Simulation summary

Within PET-OMAD-S (machine-learned potential), Cd4MgSe2Te4Zn (space group P3m1, no. 156) is found to have a heat of formation of -0.53 eV/atom.

ordered Sn0.5Ge0.5 (space group R-3m, no. 166) (-1.5% biaxial strain in the (11-20) plane) was studied in GGA-PBEsol, where its cell volume per atom equals 28.3 Å^3/atom.

tetragonal lanthanum dicarbide (space group I4/mmm, no. 139) was studied in PET-OMat-S (machine-learned potential), where its lowest zone-center optical phonon frequency (negative if imaginary) equals 262.1 cm⁻¹.

Within GGA-PBE, titanium monosilicide (space group Cmmm, no. 65) is found to have a lattice parameter along the a axis of 3.657 angstrom, a b of 4.189 angstrom, a cell parameter along the c axis of 3.811 angstrom, a D_calc of 4.320 g/cm^3 and a mean nearest-neighbor separation of 2.641 angstrom. Experimentally, TiSi (Pnma) has a density of 4.21 g/cm³ (X-ray).

Within LDA, AgO6Ti2Y (space group I-42m, no. 121) is found to have a directional harmonic mean hole mass ⟨1/mh*⟩⁻¹ of 1.774 m₀.

Within SevenNet-l3i5 (machine-learned potential), Ge5OSe4 (space group I4/mmm, no. 139) (remark: without LO-TO splitting) is found to have a highest Γ-point phonon frequency of 365 cm⁻¹.

MnTe (space group Fm-3m) (no spin) was studied in LDA (remark: doubtful: it includes the strain energy of another functional's geometry), where its ΔE vs. FM start equals 1425 meV per Mn atom.

Within GGA-PBEsol, ordered Sn0.5Ge0.25Si0.25O2 (space group P2/m, no. 10) (remark: without LO-TO splitting) is found to have a highest Γ-point phonon frequency of 837 cm⁻¹.

Within MACE-MPA-0 (machine-learned potential), monoclinic Cr3Se4 (space group C2/m) (-2% uniaxial strain along [010]) is found to have a cell volume per atom of 20.0 Å^3/atom.

Within rev-vdW-DF2, WMoP2Br2 (space group P-6m2) (at 1 GPa) is found to have a cell volume per atom of 18.3 Å^3/atom.

Within SevenNet-0 (machine-learned potential), BiLa2O6Ru (space group R3, no. 146) is found to have a Voigt–Reuss–Hill shear modulus of 19.00 GPa, an E_VRH of 53.20 GPa, a C11 of 165.6 GPa, a C12 of 125.8 GPa, a C13 of 80.07 GPa and a C33 of 70.91 GPa.

Ge2SSe (space group Pmn21) was studied in revTPSS, where its theoretical VBM–CBM gap equals 1.01 eV. Measurements on Ge2SSe (alloy, Pnma) find a band gap of 1.38 eV (polarised absorption and photoreflectance).

Within r²SCAN, Ba2MnO6V (space group P4/mmm, no. 123) is found to have a D(E) averaged from about 0.2 eV below to about 0.2 eV above EF of 0.182 states/eV per atom, a spin polarization around the Fermi energy of 69.79 % and a max. atomic spin moment ms of 3.006 Bohr magnetons.

Within LDA, GeSnBr2I2 (space group R3m) is found to have a directional harmonic mean hole mass ⟨1/mh*⟩⁻¹ of 0.778 m₀.

AsCd (space group P6_3/mmc, no. 194) was studied in GGA-PBE, where its D_calc equals 6.713 g/cm^3, its mean nearest-neighbor separation equals 2.861 angstrom, its lattice parameter along the a axis equals 4.205 angstrom, its cell parameter along the c axis equals 6.051 angstrom and its shortest Cd nearest-neighbor distance equals 2.861 angstrom. As measured, AsCd (orthorhombic, Pbca) has a density of 6.63 g/cm³.

Within MS2, Ba2NbO6V (space group P4/mmm, no. 123) (+0.75% uniaxial strain along [001]) is found to have a D(E) averaged from about 0.2 eV below to about 0.2 eV above EF of 0.230 states/eV per atom and a spin polarization around the Fermi energy of 82.76 %.